First-principles data

Task: estimate the DFT-r2SCAN result for TaNbAsP (Pmm2) (-3% biaxial strain in the (001) plane).
Answer: cell parameter a 3.283 Å, lattice parameter b 3.292 Å, c-axis length 11.95 Å, density 9.761 g/cc, avg. NN distance rNN 2.533 Å and minimum first-shell distance around Ta 2.511 Å

Task: estimate the PET-OMAD-S (machine-learned potential) result for Hf2WAl3 (#166) (uniaxial strain ε = -1.5% along [0001]).
Answer: atomic volume 17 Å3/atom

Q: What does DFT-r2SCAN give for NiSn (#194)?
A: The ρ(300 K) is 6 micro-ohm cm.

Q: What does SOGGA give for Ca3AlO (Pm-3m) (+1% uniaxial strain along [110]) (remark: doubtful: the k-mesh, or the interpolation on it, may be too coarse)?
A: The atomic volume is 22 Å3/atom.

Q: What does DFT-PBEsol give for polar orthorhombic zirconia (remark: without LO-TO splitting)?
A: The maximum zone-center phonon frequency (no LO-TO splitting) is 711 cm-1.
Experimentally, ZrO2 (monoclinic, P21/c) has a highest zone-centre phonon of 757 cm⁻¹ (highest Raman-active mode, Raman spectroscopy).

Q: What does MACE-MPA-0 (machine-learned potential) give for NaICl2 (#15) (-1% (001) biaxial strain)?
A: The atomic volume is 34 Å3/atom.

Q: What does rVV10 give for In4TeSe2S (#8) (-1.5% (100) biaxial strain)?
A: The atomic volume is 31 Å3/atom.

Task: estimate the DFT-PBEsol result for MgPt6Ga (#123).
Answer: density of states within about 0.2 eV of the Fermi energy 0.672 states/eV per atom, GH 91.55 GPa, Young's modulus E in the Hill approximation 242.4 GPa, elastic tensor component C11 311.5 GPa, elastic tensor component C12 186.6 GPa and elastic tensor component C13 188.6 GPa

Task: estimate the DFT-r2SCAN result for vanadium monoboride (#62).
Answer: cell parameter a 5.648 Å, lattice parameter b 2.966 Å, c-axis length 4.296 Å, density 5.700 g/cc and avg. NN distance rNN 2.006 Å
When VB (CrB type, Cmcm) is measured, the density is 5.44 g/cm³ (pycnometry).

Task: estimate the DD-r2SCANH result for Sr3SbBr3 (Pm-3m) (on the lattice of Sr3AsBr3).
Answer: calculated lowest direct band-gap energy E_dir 2.607 eV

Task: estimate the DFT-r2SCAN result for Ti2TaAl5 (#139).
Answer: atomic volume 16 Å3/atom

Q: What does DFT-HSE06 give for KO4Cl (#121)?
A: The atomic volume is 18 Å3/atom.
When KO4Cl (Pnma) is measured, the volume is 14.80 Å³/atom (120 K, diffraction).

Task: estimate the vdW-DF2 result for ZrVBr6 (#162) (P = 1.5 GPa).
Answer: max. atomic spin moment ms 2.397 Bohr magnetons

Task: estimate the DFT-HSE06 result for Nb4Cu (#12).
Answer: density of states within about 0.2 eV of the Fermi energy 0.768 states/eV per atom

Q: What does DFT-PBEsol give for AuAlS2 (#166)?
A: The static dielectric constant ε0 is 11.

Q: What does QSGW give for AlInSiS (#9)?
A: The calculated bandgap energy is 2.1 eV.

Q: What does DFT (LDA) give for ordered Sn0.5Ge0.5Te (#123)?
A: The atomic volume is 28 Å3/atom.

Q: What does DFT-PBEsol give for InSbV2O8 (P2) (remark: without LO-TO splitting)?
A: The maximum zone-center phonon frequency (no LO-TO splitting) is 909 cm-1.

Task: estimate the DFT-PBEsol result for Sc2RuIr (#123) (with the lattice vectors of Sc2RuNi).
Answer: mean carrier speed at the Fermi energy 6.914 10⁵ m/s

Task: estimate the DFT-PBEsol result for ordered AlP0.5Sb0.5 (#160) (P = 4 GPa) (remark: doubtful: two programs disagree under PBEsol).
Answer: direction-averaged lattice contribution to the thermal conductivity at 300 K 25.29 W/m·K, κph ∥ c at 300 K 20.93 W/m·K and Tr(κL)/3 at 300 K with zero isotopic mass variance 25.57 W/m·K

Task: estimate the PET-OMat-S (machine-learned potential) result for BaGaSi (#187).
Answer: atomic volume 27 Å3/atom

Q: What does HSE12s give for Na2TlPSe4 (#121) (remark: without LO-TO splitting)?
A: The maximum zone-center phonon frequency (no LO-TO splitting) is 443 cm-1.

Task: estimate the PBEsol+D3 result for C2H3AgClN (#11) (P = 1.5 GPa).
Answer: calculated lowest direct band-gap energy E_dir 2.840 eV

Q: What does DFT-HSE06 give for InAlAsSb (#25)?
A: The calculated lowest direct band-gap energy E_dir is 0.809 eV.

Q: What does DFT-r2SCAN give for SrPt3O6 (#65)?
A: The formation energy is -1.2 eV per atom.

Q: What does DFT-r2SCAN give for CaMgTe2 (#166) (-1.2% (0001) biaxial strain)?
A: The energy relative to the unstrained structure is 2.401 meV atom⁻¹ and the half-trace of the in-plane stress tensor (compression negative) is -1.092 GPa.

Task: estimate the PET-MAD-S 1.6 (machine-learned potential) result for Cd2ZnSe2Te (#156) (remark: without LO-TO splitting).
Answer: maximum zone-center phonon frequency (no LO-TO splitting) 214 cm-1

Q: What does DFT-PBEsol give for ordered InP0.4As0.6 (#160)?
A: The calculated bandgap energy is 0.0 eV.
Experimentally, InP0.4As0.6 (alloy, F-43m) has a band gap of 0.79 eV (film, 77 K, photoluminescence).

Q: What does DFT-HSE06 give for ordered Hf0.125Ti0.125Zr0.75 (#65) (with the lattice vectors of HfTiNb6)?
A: The density of states within about 0.2 eV of the Fermi energy is 0.877 states/eV per atom.

Task: estimate the BLYP result for aluminum vanadate (#216).
Answer: electron band mass 3.57 m_0

Q: What does DFT-PBEsol give for alpha-cristobalite silica (#96)?
A: The GH is 39.78 GPa, the Young's modulus E in the Hill approximation is 61.47 GPa, the elastic tensor component C11 is 52.49 GPa, the elastic tensor component C12 is 3.11 GPa and the elastic tensor component C13 is -7.00 GPa.
As measured, it has a shear modulus of 39.1 GPa (α-cristobalite, 298 K, Voigt-Reuss-Hill average), a Young's modulus of 65 GPa (low cristobalite, 296 K), a C11 of 59.4 GPa (Brillouin scattering), a C12 of 3.8 GPa (Brillouin scattering) and a C13 of -4.4 GPa (Brillouin scattering).

Task: estimate the GAM result for K2Na2MgZn3P4 (#42) (uniaxial strain ε = +3% along [100]) (remark: without LO-TO splitting).
Answer: maximum zone-center phonon frequency (no LO-TO splitting) 322 cm-1